At the r2SCAN+U level, CuFeGa4O8 (space group P-1) shows a bulk modulus of 188 GPa.

According to r²SCAN, monoclinic P3N5 (space group P21/c) has a shear modulus of 102 GPa and a Young's modulus of 242 GPa.

At the r²SCAN level, tetragonal SrMn2GaAsO3 (space group I4mm) shows a magnetic moment of 0.00 μB/atom.

According to r2SCAN+rVV10, triclinic Ca2MoSe3 (space group P-1) has a volume of 24.4 Å³/atom.

According to r²SCAN, tetragonal Co2RhSi (space group P42/mnm) has a density of 8.44 g/cm³, an energy above competing phases of 212 meV/atom, a cohesive energy of 5.12 eV/atom and a states at Fermi level of 0.78 per eV per atom.

At the r2SCAN+U level, orthorhombic Mn2Rh2S5 (space group Pca21) shows a largest atomic moment of 4.26 μB, a magnetisation of 0.00 T and a lead of parallel spins over the best other order of -92 meV per magnetic atom.

At the r2SCAN+rVV10 level, orthorhombic ScZrO2N (space group Ibca) shows a shear modulus of 91 GPa and a Young's modulus of 236 GPa.

According to r2SCAN+U, La2TbTiO6 (space group Ibca) has a formation energy of -3.57 eV/atom.

At the r2SCAN+U level, monoclinic Rb7Mn2I11 (space group C2/c) shows a volume of 48.8 Å³/atom.

At the r2SCAN+U level, hexagonal TiRu3O6 (space group P6/mmm) (remark: the magnetic order is undecided) shows a magnetic moment of 0.00 μB/atom.

According to r2SCAN+U, rhombohedral LaFeO3 has a volume of 12.2 Å³/atom. In experiments on LaFeO3 (Pnma), the volume is 12.14 Å³/atom (275 K, diffraction).

At the r²SCAN level, tetragonal Fe2AlB2 (space group I41/amd) shows a magnetic moment of 0.60 μB/atom. Experimentally, Fe2AlB2 (orthorhombic Fe2AlB2 type, Cmmm) has a saturation moment per atom of 0.5 μB (powder, SQUID magnetometry).